{"compound": "CaScCu2Pb2", "space_group": "P-3m1, No. 164", "method": "r2SCAN+SOC", "average volume per atom [A^3/atom]": 22.0}
{"compound": "NiAu5", "space_group": "Cmmm, No. 65", "method": "AM05", "average volume per atom [A^3/atom]": 16.1}
{"compound": "InAl4As4Sb", "space_group": "R3m", "method": "PET-OMat-S (machine-learned potential)", "average volume per atom [A^3/atom]": 25.9}
{"compound": "Cu2Ga2SeTe3", "space_group": "C2", "method": "r²SCAN", "average volume per atom [A^3/atom]": 25.9}
{"compound": "NbF4 (niobium(IV) fluoride)", "space_group": "I4/mmm, No. 139", "system": "ε_[100] = +2%, uniaxial", "method": "r2SCAN+rVV10", "average volume per atom [A^3/atom]": 13.1}
{"compound": "La2AuO2", "space_group": "I4/mmm, No. 139", "method": "r2SCAN+rVV10", "average volume per atom [A^3/atom]": 20.9}
{"compound": "MoPd", "space_group": "Pmma, No. 51", "method": "OFR2", "average volume per atom [A^3/atom]": 14.8}
{"compound": "Y2B2O4SeS", "space_group": "Cm, No. 8", "method": "r²SCAN", "average volume per atom [A^3/atom]": 18.9}
{"compound": "LiRuBr6", "space_group": "R-3", "method": "r²SCAN", "remark": "not the ground state", "average volume per atom [A^3/atom]": 26.8}
{"compound": "wurtzite beryllium monoxide", "method": "SevenNet-l3i5 (machine-learned potential)", "average volume per atom [A^3/atom]": 7.0, "lab value": "volume 6.90 Å³/atom (diffraction)"}
{"compound": "Li2InGaSe4", "space_group": "I-4, No. 82", "method": "r²SCAN", "average volume per atom [A^3/atom]": 24.8}
{"compound": "Nb3Mo5", "space_group": "Amm2, No. 38", "method": "PET-OMat-S (machine-learned potential)", "average volume per atom [A^3/atom]": 16.6}
{"compound": "NiGaGe", "space_group": "P4/nmm, No. 129", "method": "r²SCAN", "average volume per atom [A^3/atom]": 14.4}
{"compound": "ordered In0.25Al0.75P", "space_group": "Amm2, No. 38", "method": "r²SCAN", "average volume per atom [A^3/atom]": 21.7}
{"compound": "AlB2-type niobium diboride", "method": "PET-OMAD-S (machine-learned potential)", "average volume per atom [A^3/atom]": 9.1}
{"compound": "AgTlSiSe4", "space_group": "I-4, No. 82", "method": "PET-MAD-S 1.6 (machine-learned potential)", "average volume per atom [A^3/atom]": 26.4}
{"compound": "In4N2PAs", "space_group": "P3m1, No. 156", "method": "PET-OMat-S (machine-learned potential)", "average volume per atom [A^3/atom]": 21.6}
{"compound": "Ti3CuAl2", "space_group": "P3m1", "method": "OFR2", "average volume per atom [A^3/atom]": 15.7}
{"compound": "Rb2SiF2Cl4", "space_group": "C2/m", "method": "r²SCAN", "average volume per atom [A^3/atom]": 25.0}
{"compound": "IrPtGeSi", "space_group": "Pmn21", "method": "PET-OMat-S (machine-learned potential)", "average volume per atom [A^3/atom]": 15.6}
{"compound": "CuAlSe2 (copper aluminum selenide)", "space_group": "Pm, No. 6", "system": "at 0.5 GPa", "method": "r2SCAN+D3(BJ)", "average volume per atom [A^3/atom]": 20.7, "lab value": "CuAlSe2 (I-42d) at ambient pressure: volume 21.54 Å³/atom (diffraction)"}
{"compound": "PtNiCuAl3", "space_group": "P4mm, No. 99", "method": "GGA-PBEsol", "average volume per atom [A^3/atom]": 13.0}
{"compound": "LaAuO2", "space_group": "R-3m, No. 166", "method": "N12", "average volume per atom [A^3/atom]": 18.9}
{"compound": "CSi3", "space_group": "P2/m, No. 10", "method": "GGA-PBEsol", "average volume per atom [A^3/atom]": 13.5}
{"compound": "In2Al3N5", "space_group": "R-3m", "system": "+2% uniaxial strain along [11-20]", "method": "r²SCAN", "average volume per atom [A^3/atom]": 10.1}
{"compound": "VFe2Si", "space_group": "Fm-3m, No. 225", "system": "at 7.5 GPa", "method": "PET-OMat-S (machine-learned potential)", "average volume per atom [A^3/atom]": 10.8, "lab value": "VFe2Si (Fm-3m) at ambient pressure: volume 11.15 Å³/atom (diffraction)"}
{"compound": "Zn3GaN4", "space_group": "P-43m, No. 215", "method": "BEEF-vdW", "average volume per atom [A^3/atom]": 12.3}
{"compound": "Au3Cu5", "space_group": "Cmmm", "method": "BEEF-vdW", "average volume per atom [A^3/atom]": 14.8}
{"compound": "TiZr5N6", "space_group": "P4/mmm", "method": "GGA-PBEsol", "average volume per atom [A^3/atom]": 11.4}
{"compound": "N3SO2F (sulfuryl azide fluoride)", "space_group": "Cc, No. 9", "method": "PET-OMAD-S+D3(BJ) (machine-learned potential)", "average volume per atom [A^3/atom]": 14.4}
{"compound": "TaNbCo", "space_group": "Fmmm", "method": "GGA-PBEsol", "average volume per atom [A^3/atom]": 15.1}
{"compound": "Ni4GaAlSn2", "space_group": "Pmmm, No. 47", "method": "r²SCAN", "average volume per atom [A^3/atom]": 13.7}